orthorhombic NiGe [Pnma, No. 62], (100) surface plane, 10.8 Å slab | SevenNet-0 (machine-learned potential) | specific surface energy 1.4 J m⁻²
NbMo₂ intermetallic [P3̄m1, No. 164], (101̄0) surface plane, 13.1 Å slab | MS2 (remark: doubtful: the cells may differ in a second way, such as a distortion that only some of them made, so their differences needn't come from the stated change) | electron work function 4.3 eV
aluminum indium gallium phosphide (AlIn₂Ga₂P₅) [I4̄m2, No. 119] | HSE | calculated band gap 1.9 eV
FeB-type TiSi, gallium on the silicon site, substituted fraction x = 1/16 | GGA-PBEsol | near-Fermi-level density of states (DOS, window half-width ≈ 0.4 eV) 0.415 states/eV per atom
α-PbO2-type GeO₂ | r²SCAN | average volume per atom 9 Å³ per atom; vs lab value: GeO2 (P42/mnm): volume 9.20 Å³/atom (diffraction)
ordered CrI₂.₅Br₀.₅, ultrathin sheet | GGA-PBEsol (remark: doubtful) | electron affinity χ 4.4 eV
PdNiGe2 [P21/m], (010) surface, 3.5 Å film | GGA-PBE (remark: doubtful) | near-Fermi-level density of states (DOS, window half-width ≈ 0.2 eV) 0.692 states/eV per atom
zirconium molybdenum carbide (Zr₃MoC₄) [C2/m, No. 12], (010) surface plane, 8.1 Å slab | r2SCAN+rVV10 (remark: doubtful: it includes the strain energy of another functional's geometry) | specific surface energy 3.2 J m⁻²
scandium indium aluminum nitride (ScInAlN₃) [P3m1, No. 156], (112̄0) surface plane, 7.8 Å slab | GGA-PBEsol | average distance from each atom to its closest neighbor 2.071 Å | distance between the top and bottom atomic planes of the slab 6.521 Å | shortest interatomic distance 1.903 Å
cesium aluminum oxide (CsAlO₂) [Fd3̄m, No. 227], nitrogen on the oxygen site, substituted fraction x = 1/16 | HSE06+D3(BJ) | calculated largest spacing between adjacent energy levels near the Fermi level 3.640 eV | calculated energy gap between occupied and unoccupied states 1.355 eV | net spin magnetisation per cell 1 Bohr magnetons | maximum local spin moment 0.566 Bohr magnetons
aluminum gallium niobium nitride (Al₂GaNb₃N₈) [Pm, No. 6] | DFT-LDA (remark: doubtful: it includes the strain energy of another functional's geometry) | ΔH_mix relative to Ga₃Nb₃N₈ (Pm) and Al₃Nb₃N₈ (Pm) 0.233 meV/atom
hafnium zirconium sulfide (HfZr₂S₆) [C2/m, No. 12], ultrathin sheet, thickness of 2 layers | rev-vdW-DF2 | electron affinity χ 5.6 eV
Sc3AlN4 [C2/m], (010) surface, 7.7 Å film | HSE03 | valence band maximum below the vacuum level 3.8 eV
PtNiAl₂ intermetallic [P4/mmm, No. 123], (110) surface plane, 8.4 Å slab | GGA-PBEsol | calculated band gap 0.0 eV
RuPt2NiAl4 [Pmmm] | GGA-PBEsol | unit-cell parameter a 3.111 Å | b lattice parameter 5.804 Å | c-axis lattice parameter 5.905 Å | mass density 10.25 g/cm³ | average distance from each atom to its closest neighbor 2.557 Å | average nearest-neighbor distance around Pt (CN = 14) 2.790 Å
In₂NP [P3m1, No. 156], carbon on the nitrogen site, substituted fraction x = 1/9 | revPBE+D3(BJ) (remark: doubtful) | net spin magnetisation per cell 0.000 Bohr magnetons | maximum local spin moment 0.000 Bohr magnetons